Computed values

## GeBi2Te4 (R3m), +3% biaxial strain in the (0001) plane
DFT-LDA results
atomic volume: 31.6 Å³ per atom
experiment: unstrained GeBi2Te4 (R-3m): volume 29.61 Å³/atom (diffraction)

## GaLuO$_3$ (P6$_3$/mmc)
GGA-PBEsol results
atomic volume: 12.1 Å³ per atom

## NiW$_2$ (Fm$\bar{3}$m)
EAM (force field) results
atomic volume: 16.9 Å³ per atom

## ZrTiCrN3 (P3m1)
GGA-PBEsol results
remark: not the ground state
atomic volume: 9.8 Å³ per atom

## AuInSSe (R3m)
PBE+D3(BJ) results
atomic volume: 25.7 Å³ per atom

## Au$_2$LiPt (P2/m)
MACE-MPA-0 (machine-learned potential) results
atomic volume: 16.5 Å³ per atom

## AgSbTi2O6 (R3), -1.5% biaxial strain in the (0001) plane
LDA+U results
remark: doubtful: it relaxed to a cell whose proportions differ from the given one's by over 8%
atomic volume: 12.3 Å³ per atom

## InN$_6$Sc$_2$Y$_3$ (P3m1), under biaxial strain of +1% in the (0001) plane
GGA-PBE results
atomic volume: 13.6 Å³ per atom

## ordered ZnS$_{0.5}$Te$_{0.5}$ (P3m1), P3m1 ordering, 25% unlike pairs
Stillinger-Weber (force field) results
atomic volume: 24.1 Å³ per atom

## Ta3VO10 (Pm), +1% uniaxial strain along [100]
r²SCAN results
atomic volume: 13.5 Å³ per atom

## CoAgAlAs (Pm)
GGA-PBE results
atomic volume: 15.6 Å³ per atom

## HfS$_4$Sn (Cmmm)
GGA-PBE results
atomic volume: 23.4 Å³ per atom

## ordered GeS$_{0.5}$Se$_{0.5}$ (P2$_1$/m), -0.8% uniaxial deformation along [100]
rev-vdW-DF2 results
atomic volume: 22.1 Å³ per atom

## CoNi$_7$Si$_4$ (P$\bar{3}$m1), at 15 GPa
GFN1-xTB (tight binding) results
atomic volume: 10.7 Å³ per atom

## Br$_6$Cs$_2$PbSn (Fm$\bar{3}$m), +0.8% uniaxial deformation along [001]
r²SCAN results
atomic volume: 40.9 Å³ per atom

## dhcp palladium (P6$_3$/mmc)
GGA-PBEsol results
atomic volume: 14.6 Å³ per atom
experiment: Pd (Fm-3m): volume 14.71 Å³/atom (diffraction)

## Fe$_2$Ni$_9$Pt (Cmmm), +1.6% uniaxial deformation along [100]
GGA-PBEsol results
atomic volume: 11.0 Å³ per atom

## tetragonal magnesium difluoride, under biaxial strain of +1% in the (001) plane
PBE+D3(BJ) results
atomic volume: 11.3 Å³ per atom
experiment: unstrained MgF2 (P42/mnm): volume 10.73 Å³/atom (diffraction)

## C$_2$NbV (Imma)
GGA-PBEsol results
atomic volume: 10.0 Å³ per atom

## C$_3$GeSi$_3$Sn (Pm), under biaxial strain of -0.8% in the (010) plane
PET-OMat-S (machine-learned potential) results
atomic volume: 14.1 Å³ per atom

## ordered WS$_{1.75}$Se$_{0.25}$ (P3m1), +0.8% uniaxial deformation along [1$\bar{1}$00]
GFN1-xTB (tight binding) results
atomic volume: 17.3 Å³ per atom

## Ni$_2$PrSn$_3$ (Cmcm)
GGA-PBE results
atomic volume: 21.5 Å³ per atom

## OOsSn (Pmn2$_1$), under biaxial strain of +1.2% in the (001) plane
MACE-MPA-0+D3(BJ) (machine-learned potential) results
atomic volume: 15.0 Å³ per atom

## Al$_2$AsGa$_4$N$_5$ (P3m1)
GGA-PBE results
atomic volume: 13.7 Å³ per atom

## CEu$_6$Mg$_5$ (R$\bar{3}$c)
PBE+U results
atomic volume: 34.1 Å³ per atom

## CsLaS$_6$Ti$_2$ (P$\bar{6}$m2), at 4.5 GPa
GGA-PBEsol results
atomic volume: 19.8 Å³ per atom

## CdGeO$_4$Zn (Imma)
MACE-MPA-0 (machine-learned potential) results
atomic volume: 11.9 Å³ per atom

## ordered In$_{0.75}$Ga$_{0.25}$Se$_{0.5}$S$_{0.5}$ (P3m1), under biaxial strain of +1.5% in the (0001) plane
PBE+D3(BJ) results
atomic volume: 26.8 Å³ per atom

## TaW$_3$ (Fm$\bar{3}$m)
GGA-PBE results
atomic volume: 16.6 Å³ per atom

## Ba$_2$NbO$_6$Ru (P4/mmm), +3% uniaxial deformation along [110]
r²SCAN results
atomic volume: 13.6 Å³ per atom

## AsNiSe (Immm)
vdW-DF-C09 results
atomic volume: 17.8 Å³ per atom
experiment: AsNiSe (P213): volume 16.66 Å³/atom (diffraction)

## Bi$_2$OSi$_2$ (I4/mmm), at 1 GPa
PET-MAD-S 1.6 (machine-learned potential) results
atomic volume: 29.9 Å³ per atom